Simulation summary

PbHgS2 (P4/mmm) was studied in BEEF-vdW, where its density of states within about 0.2 eV of the Fermi level equals 0.242 states/eV per atom and its mean Fermi velocity equals 6.068 10⁵ m/s.

InGa5AsBi5 (P3m1) was studied in HSE06 hybrid DFT (remark: doubtful: it includes the strain energy of another functional's geometry), where its formation energy equals -0.09 eV/atom.

Ag2B (P63/mmc) was studied in HSE06 hybrid DFT, where its bulk modulus equals 106 GPa.

CdHgZn3Se5 (R3m) was studied in Stillinger-Weber (force field), where its volume equals 24.7 Å³/atom.

WAs (Cmcm) was studied in DFT (PBEsol), where its volume equals 15.6 Å³/atom.

Within DFT (PBEsol), LiCd2InTe4 (I-42m) is found to have a mean electron effective mass of 0.12 m_e.

beta-TaNO (20 GPa) was studied in DFT-LDA, where its computed band gap equals 1.74 eV. Experiment gives TaNO (P21/c) at ambient pressure a band gap of 2.5 eV.

Mg2HgCdTe4 (P3m1) was studied in WC (remark: doubtful: it includes the strain energy of another functional's geometry), where its formation energy equals -0.52 eV/atom.

Within DFT (PBEsol), Li2O (Pnma) (at 8 GPa) is found to have a volume of 7.0 Å³/atom. Experiment gives Li2O (Fm-3m) at ambient pressure a volume of 8.18 Å³/atom (diffraction).

Within r2SCAN meta-GGA, TiTaCu5Pt (Pmm2) is found to have a density of 11.32 g/cm³, a mean distance to the nearest neighbour of 2.629 Å, a lattice constant a of 2.679 Å, a lattice constant b of 4.395 Å, a lattice constant c of 9.237 Å and a mean distance from the Cu site to its 12 nearest neighbours of 2.675 Å.

As2S3 (P21/m) was studied in HSE06+D3(BJ) (remark: doubtful), where its onset of strong absorption (10 per μm) equals 1.639 eV, its refractive index at 589 nm equals 4.937 and its extinction coefficient at 589 nm equals 2.374. In the lab, As2S3 (amorphous) shows a refractive index of 2.415.

Within DFT (PBEsol), La2FeAlSe6 (Fm-3m) is found to have a lattice constant a of 9.620 Å, a density of 6.226 g/cm³ and a mean distance to the nearest neighbour of 2.582 Å.